DFT results

1. cubic Nb3W5 (No. 229): MACE-MPA-0 (machine-learned potential) atomic volume 17 Å^3/atom
2. ellisite (Tl3AsS3): DFT (PBE) atomic volume 29 Å^3/atom [measured: volume 26.41 Å³/atom (diffraction)]
3. monoclinic ordered In0.25Ga0.375Al0.375N (No. 6): PET-OMat-S (machine-learned potential) atomic volume 12 Å^3/atom
4. hexagonal LaRu3B2 (No. 191): r2SCAN meta-GGA atomic volume 14 Å^3/atom [measured: volume 13.63 Å³/atom (diffraction)]
5. villiaumite (NaF): DFT (PBE) atomic volume 13 Å^3/atom [measured: volume 12.44 Å³/atom (303 K, diffraction)]
6. hexagonal Mg4AsBr4Cl (No. 174): PET-OMAD-S+D3(BJ) (machine-learned potential) atomic volume 26 Å^3/atom
7. trigonal ZrTi2N3 (No. 164): r2SCAN meta-GGA atomic volume 10 Å^3/atom
8. monoclinic NbAsBr (No. 8): DFT (PBE) (remark: doubtful: the cells may differ in a second way, such as a distortion that only some of them made, so their differences needn't come from the stated change) atomic volume 24 Å^3/atom
9. monoclinic ordered Zr0.25Ti0.75O2 (No. 12): DFT (PBE) atomic volume 11 Å^3/atom
10. rock-salt InN (Fm-3m): CHGNet 0.3.0 (machine-learned potential) atomic volume 13 Å^3/atom [measured: InN (P63mc): volume 15.39 Å³/atom (diffraction)]
11. fcc Co: DFT (PBEsol) atomic volume 10 Å^3/atom [measured: volume 11.17 Å³/atom (diffraction)]
12. trigonal MgSn2Br6 (No. 162): MACE-MPA-0 (machine-learned potential) atomic volume 33 Å^3/atom
13. AlTaO4 (Pbcn): MACE-MPA-0 (machine-learned potential) atomic volume 10 Å^3/atom [measured: volume 10.06 Å³/atom (diffraction)]
14. rhombohedral AuAg (No. 166): DFT (PBE) atomic volume 18 Å^3/atom
15. monoclinic CoCu4 (No. 12): SevenNet-0 (machine-learned potential) atomic volume 12 Å^3/atom
16. FeNiB2 (Amm2): DFT (PBE) atomic volume 8 Å^3/atom
17. zinc-blende CdTe (F-43m): r2SCAN meta-GGA atomic volume 35 Å^3/atom [measured: volume 34.01 Å³/atom (diffraction)]
18. orthorhombic Al3P2As (No. 31): DFT (PBE) atomic volume 22 Å^3/atom
19. La2Ti2O7 pyrochlore: PW91 atomic volume 13 Å^3/atom [measured: La2Ti2O7 (P21): volume 12.65 Å³/atom (diffraction)]
20. monoclinic In3Ga3AsSb5 (No. 8): DFT (PBE) atomic volume 32 Å^3/atom
21. Li2Pd7Pt5Cd2 (I-42m): DFT (PBEsol) atomic volume 15 Å^3/atom
22. InAlNSb (P3m1): WC atomic volume 22 Å^3/atom
23. chalcopyrite AgAlTe2: r2SCAN meta-GGA atomic volume 31 Å^3/atom [measured: volume 29.31 Å³/atom (diffraction)]
24. cubic perovskite SrNbO3: DFT (PBE) atomic volume 13 Å^3/atom [measured: SrNbO3 (Pnma): volume 13.07 Å³/atom (diffraction)]